tetragonal HoNa2Si2 (space group I4/mmm) by DFT-r2SCAN (remark: 4f levels left out) → calculated band gap 0.0 eV
cubic F3Tl (space group Fd-3m) by DFT-HSE06 → calculated band gap 3.5 eV
tetragonal CoCs2O4Si (space group I-4) by DFT-PBE → calculated band gap 1.1 eV
P4Se3S3Br6 (space group R3) by r²SCAN+D4 → calculated band gap 2.2 eV
rhombohedral B3BiO6 (space group R3) by DD-r²SCANH with spin-orbit coupling → calculated band gap 5.1 eV; vs observed: B3BiO6 (C2): band gap 4.55 eV (single crystal)
rhombohedral I6InRh (space group R-3) by DFT-HSE06 → calculated band gap 1.0 eV
orthorhombic ordered MnSe0.5S0.5 (space group Pmc21) by DFT-HSE06 → calculated band gap 3.5 eV
Cs2KCuF6 (space group Fm-3m) by r²SCAN+rVV10 → calculated band gap 2.3 eV
tetragonal LiN2V (space group I-42d) by DFT-HSE06 → calculated band gap 2.3 eV
orthorhombic BeHo5Ni3 (space group Imm2) by DFT-r2SCAN (remark: 4f levels left out) → calculated band gap 0.0 eV
monoclinic FO3TaZn (space group Pc) by DFT-HSE06 → calculated band gap 5.6 eV
hexagonal Cl3H4PV (space group P63mc) by DFT-r2SCAN → calculated band gap 2.5 eV
orthorhombic B2Ga2Re3 (space group Cmmm), non-spin-polarized by DFT-PBE → calculated band gap 0.0 eV
orthorhombic AgLi2NaO12Ta4 (space group Immm) by DFT-r2SCAN → calculated band gap 1.6 eV
orthorhombic Be4MoN2O3 (space group Pmn21) by DFT-r2SCAN → calculated band gap 2.5 eV
orthorhombic I2O2Sr2Zn (space group Cmce) by DFT-HSE06 → calculated band gap 3.6 eV
tetragonal Lu3Ni2Y12 (space group I4/mmm) by DFT-r2SCAN → calculated band gap 0.0 eV
trigonal Eu2GaLiSn2 (space group P3m1) by r²SCAN+rVV10 → calculated band gap 0.0 eV
orthorhombic BeLaO (space group Cmcm) by vdW-DF3-opt2 → calculated band gap 0.0 eV
tetragonal CuOSeY (space group P4/nmm) by DFT-HSE06 → calculated band gap 2.5 eV; vs observed: optical gap 2.58 eV (polycrystal, bulk sample)
oP10-B4Cr by DFT-r2SCAN → calculated band gap 0.0 eV
rhombohedral Br3CsGe (space group R3m) by DFT-HSE06 → calculated band gap 1.5 eV
orthorhombic Pb3SeTe2 (space group Imm2) by HSE06 with spin-orbit coupling → calculated band gap 0.2 eV
monoclinic KNdS4Si (space group P21) by DFT-HSE06 (remark: 4f levels left out) → calculated band gap 3.6 eV
Fe3IrP8 (space group P2/m) by DFT-r2SCAN → calculated band gap 0.0 eV
rhombohedral AsLi2Ni3O8 (space group R-3) by r²SCAN+U → calculated band gap 0.8 eV
orthorhombic H2In2SiTe2 (space group Imm2) by DFT-HSE06 → calculated band gap 2.0 eV
RbTaF6 (space group P42/mcm) by DD-r²SCANH with spin-orbit coupling → calculated band gap 12.7 eV
D024 Pt3Zr by DFT-PBE → calculated band gap 0.0 eV
trigonal HfO6SbY (space group P312) by DFT-r2SCAN → calculated band gap 4.0 eV
triclinic Br7PdSi (space group P-1) by DFT-HSE06 → calculated band gap 1.0 eV
rhombohedral Hg10Te9 (space group R3m) by DFT-r2SCAN → calculated band gap 0.0 eV